When SnCdSSe (space group P2/m, no. 10) (-0.8% biaxial strain parallel to (001)) is calculated with DFT-r2SCAN (remark: doubtful), the imaginary part of the refractive index at 589 nm is 2.361.
When ordered Ga1.25Al0.75NSb (space group R3m, no. 160) is calculated with SCAN+rVV10, the near-Fermi-level density of states (DOS, window half-width ≈ 0.4 eV) is 0.245 states/eV per atom.
We ran MS-PBEl on CdPt2Al (space group P4/mmm, no. 123) (cell parameters taken from MgPt2Al) and found that its near-Fermi-level density of states (DOS, window half-width ≈ 0.2 eV) is 0.334 states/eV per atom and its average Fermi velocity is 6.970 10⁵ m/s.
We ran DFT-PBEsol on cubic perovskite PbTiO3 and found that its median photon energy hν for optical transitions is 5.050 eV.
We ran WC on In2Pt (space group I4/mcm, no. 140) (remark: doubtful: it includes the strain energy of another functional's geometry) and found that its E_f is -0.40 eV atom⁻¹.
We ran DFT-PBEsol on LiGeNO (space group Pmmn, no. 59) and found that its average volume per atom is 8.7 Å^3/atom.
We ran TM on Fe2AlB2 MAB phase and found that its near-Fermi-level density of states (DOS, window half-width ≈ 0.2 eV) is 0.335 states/eV per atom, its spin polarisation near the Fermi level is -5.92 % and its largest atomic spin magnetic moment is 1.349 μB. Experiment gives it an ordered moment of 1.4 μB (orthorhombic AlFe2B2 type, for Fe, neutron powder diffraction).
When SrCoCdGa2 (space group P4/mmm, no. 123) is calculated with TM, the reflectivity at 589 nm is 52.84 %, the refractive index at a wavelength of 589 nm is 4.076, the imaginary part of the refractive index at 589 nm is 2.968, the refractive index at a wavelength of 193 nm is 0.876 and the imaginary part of the refractive index at 193 nm is 1.951.
When VCu2 (space group Cmcm, no. 63) (cell parameters taken from VAu2) is calculated with DFT-PBEsol, the theoretical bandgap is 0.00 eV.
We ran rMS-RPBEl on VNbFe4 (space group F-43m, no. 216) (remark: doubtful) and found that its near-Fermi-level density of states (DOS, window half-width ≈ 0.2 eV) is 0.995 states/eV per atom, its spin polarisation near the Fermi level is -16.71 % and its largest atomic spin magnetic moment is 1.815 μB.
When FrKAlAgCl6 (space group F-43m) is calculated with TM (remark: doubtful), the hole effective mass (harmonic mean over directions) is 1.127 m0.
We ran vdW-DF3-opt2 on monteponite (CdO) (-2% biaxial strain parallel to (001)) and found that its theoretical bandgap is 0.00 eV. As measured, unstrained CdO (Fm-3m) has an optical gap of 2.1 eV (mostly optical data, may exceed electronic gap).